Computed values

Se (No. 51) was studied in GGA-PBE, where its computed band gap equals 0.0 eV. Experimentally, Se (trigonal) has a band gap of 1.8 eV (300 K, direct).

Within GGA-PBE, SnTe$_8$TiZr$_2$ (No. 10) is found to have a density of states N(E) averaged over approximately E$_F$ ± 0.4 eV of 0.429 states/eV per atom.

Ba$_3$O$_9$SnTa$_2$ (No. 164) was studied in DFT-LDA (remark: doubtful: it includes the strain energy of another functional's geometry), where its E$_f$ equals -3.0 eV atom⁻¹.

Within GGA-PBEsol, Ir$_3$LaSi$_2$ (No. 191) (remark: without LO-TO splitting) is found to have an ω$_{max}$(Γ) of 434 1/cm.

Within GGA-PBE, thortveitite-type As$_2$Mg$_2$O$_7$ (uniaxially strained by +2% along [100]) is found to have a unit-cell parameter a of 6.747 Å, a unit-cell edge length b of 8.630 Å, a c of 4.832 Å, a mass per unit volume of 3.777 g/cm³, an average nearest-neighbor distance of 1.776 Å and a shortest bond length from As to its first coordination sphere of 1.703 Å. When As2Mg2O7 (C2/m) is measured, a = 6.567, b = 8.524, c = 4.739 Å (X-ray diffraction, on the paper's own axes). When unstrained As2Mg2O7 (thortveitite type, C2/m) is measured, the density is 4.004 g/cm³ (X-ray density).

Ru3Co2Ni3 (P-4m2) was studied in GGA-PBEsol (remark: doubtful), where its magnetic moment equals 0.4 μB per atom.

Within DFT-LDA, a 2D sheet of HfSe$_4$Zr is found to have a unit-cell parameter a of 3.695 Å, a unit-cell edge length b of 6.383 Å, an average nearest-neighbor distance of 2.636 Å, a vertical distance between the top and bottom atoms of 3.131 Å, a shortest bond length from Se to its first coordination sphere of 2.631 Å and a maximum distance from Se to its first-shell neighbors of 2.652 Å.

Within r²SCAN, TaNbSe5 (Cmcm) (at 2 GPa) is found to have a maximum distance from Nb to its first-shell neighbors of 2.461 Å and a dilatation ΔV/V of -4.415 %.

Within PET-OMat-S (machine-learned potential), Au$_3$Co$_3$Sn$_2$ (No. 187) is found to have a lowest zone-centre optic mode frequency (negative when imaginary) of 35.81 1/cm.

Within GGA-PBEsol, MoN$_2$O$_2$Ti (No. 12) (ε$_{biax}$ = +1% in the (010) plane, all other strains zero) is found to have a computed band gap of 1.5 eV.

Within PET-OMat-S (machine-learned potential), CuIr (No. 166) (remark: without LO-TO splitting) is found to have an ω$_{max}$(Γ) of 241 1/cm.

Within WC, LiCl (P63/mmc) is found to have an E$_f$ of -1.8 eV atom⁻¹. Measurements on LiCl (cubic, Fm-3m) find a formation enthalpy of -408.8 kJ/mol (298 K).

MgO$_4$Zn$_3$ (No. 25) was studied in GGA-PBE, where its V/N equals 12 A^3/atom.

Within r²SCAN, GeIrNi$_3$Si$_3$ (No. 6) (remark: doubtful: it includes the strain energy of another functional's geometry) is found to have an E$_f$ of -0.5 eV atom⁻¹.

Within PET-MAD-S 1.6 (machine-learned potential), orthorhombic NbZr$_2$HfO$_8$ (No. 25) (uniaxial [100] strain of +3%) is found to have a total energy per atom referenced to zero strain of 7.947 meV/atom and an applied uniaxial stress (σ > 0 for tension) of 7.510 GPa.

Cs$_2$F$_4$I$_2$Pd (No. 12) (uniaxially strained by +1% along [010]) was studied in GGA-PBE (remark: doubtful), where its CBM effective mass equals 0.20 mₑ.

Within revPBE, a 2D sheet of SnTe$_4$Zr (-1% in-plane biaxial strain) (remark: doubtful) is found to have a density of states N(E) averaged over approximately E$_F$ ± 0.2 eV of 0.336 states/eV per atom.

Cu (No. 225) was studied in GGA-PBEsol, where its C44 equals 96.44 GPa. In the lab, it shows a C44 of 75 GPa (single crystal, 300 K).

BaO$_6$SrZr$_2$ (No. 160) was studied in DFT-LDA, where its hole effective mass m$_h$* harmonically averaged over directions equals 1.264 mₑ.

PbSiSn (No. 156) was studied in PET-MAD-S 1.6 (machine-learned potential), where its C44 equals 19.30 GPa, its ν$_{VRH}$ equals 0.319, its polycrystalline P-wave velocity equals 3.303 km s⁻¹, its shear sound speed (polycrystalline) equals 1.701 km s⁻¹ and its Debye temperature derived from elastic moduli equals 179.5 K.

C$_4$GeSi$_4$Sn (No. 156) was studied in r²SCAN, where its density of states N(E) averaged over approximately E$_F$ ± 0.2 eV equals 0.128 states/eV per atom.

Within GGA-PBEsol, Mg$_6$O$_{12}$TeW (No. 148) is found to have a V/N of 11 A^3/atom.

Within GGA-PBEsol, Fe$_4$HfY (No. 216) (AFM stacking of FM (001) layers) is found to have a magnetic moment of 0.0 μB per atom.

Within GGA-PBEsol, AsInTb (No. 187) is found to have a V/N of 24 A^3/atom.

A 2D sheet of BiS$_3$Sb (+1.6% in-plane biaxial strain) was studied in GGA-PBEsol (remark: without LO-TO splitting), where its ω$_{max}$(Γ) equals 264 1/cm.

BaFe$_2$OS$_2$ (No. 59) was studied in GGA-PBEsol (remark: doubtful), where its spin polarization near E$_F$ equals -46.82 %.

Within GGA-PBEsol, a 2D sheet of HfS$_2$Se$_2$Sn is found to have a work function φ of 5.9 eV.

C$_5$Si$_4$Sn (No. 44) was studied in HSE06@PBE, where its computed direct band gap equals 1.845 eV.

Al$_2$Co$_3$Cu$_3$ (No. 166) (using the Ru$_3$Cu$_3$Al$_2$ cell parameters) was studied in GGA-PBE, where its average nearest-neighbor distance equals 2.520 Å and its ⟨d$_{NN}$⟩ (Co site, 8-fold coordination) equals 2.580 Å.

Within GGA-PBE, AsNb$_3$P$_2$ (No. 8) ((001) biaxial strain, ε = +1.5%) is found to have a unit-cell parameter a of 12.20 Å, a unit-cell edge length b of 3.450 Å, a c of 10.01 Å, a mass per unit volume of 6.836 g/cm³, an average nearest-neighbor distance of 2.561 Å and a shortest bond length from P to its first coordination sphere of 2.524 Å.

Within WC, CdSSeZn (No. 156) (uniaxially strained by +2.4% along [0001]) is found to have a computed direct band gap of 0.428 eV. In experiments on Cd0.5Zn0.5S0.5Se0.5 (wurtzite, P63mc), the band gap is 2.45 eV (film, 300 K, optical transmission).

Within MACE-MPA-0 (machine-learned potential), BiCa$_2$O$_6$Sc (No. 123) (remark: without LO-TO splitting) is found to have an ω$_{max}$(Γ) of 695 1/cm.